- Al5GaO9 in P-3: HSE06 calculated smallest direct gap 7.13 eV
- CdGeIn3N5 in P2_1: HSE06 calculated smallest direct gap 1.11 eV, calculated band gap in the presence of spin-orbit coupling 1.11 eV
- Ge2O7Si2 in C2/c: HSE06 calculated smallest direct gap 6.11 eV, calculated band gap in the presence of spin-orbit coupling 6.07 eV
- ClFIn2 in Pmc2_1: HSE06 calculated smallest direct gap 1.86 eV, calculated band gap in the presence of spin-orbit coupling 0.73 eV
- InKO2 in R-3m: HSE06 calculated smallest direct gap 3.95 eV
- CaLuThB3N6 in P-1: HSE06 calculated smallest direct gap 3.20 eV, calculated band gap in the presence of spin-orbit coupling 3.13 eV
- Be2F8Hf in P-4n2: HSE06 calculated smallest direct gap 9.31 eV
- CuGeS7Y3 in P6_3: HSE06 calculated smallest direct gap 2.86 eV [measured: band gap = 2.12 eV (hexagonal, approximate)]
- MgO4Ti2 in P4_12_12: HSE06 calculated smallest direct gap 1.89 eV
- La2O7Th2 in R-3m: HSE06 calculated smallest direct gap 5.67 eV, calculated band gap in the presence of spin-orbit coupling 5.54 eV
- boron nitride in F-43m: HSE06 calculated smallest direct gap 10.61 eV [measured: BN (hexagonal (h-BN), P63/mmc): smallest direct gap = 6.45 eV (film, doped, 300 K, photocurrent excitation spectroscopy)]
- In2BrCl in Pmc21: HSE06 calculated smallest direct gap 2.16 eV, calculated band gap in the presence of spin-orbit coupling 1.46 eV
- Sr3Al2O6 in I4/mmm: HSE06 calculated smallest direct gap 3.87 eV [measured: Sr3Al2O6 (Pa-3): band gap = 6.3 eV]
- Be3Ga8GeSi2B2As16 in P-4: HSEsol calculated smallest direct gap 1.44 eV, density 5.10 g/cm3
- 36H-SiC in P3m1: HSE06 calculated smallest direct gap 3.93 eV [measured: SiC (3C, F-43m): smallest direct gap = 6.0 eV (298 K)]
- Ga5O12Tl3 in Cm: HSE06 calculated smallest direct gap 2.38 eV, calculated band gap in the presence of spin-orbit coupling 2.31 eV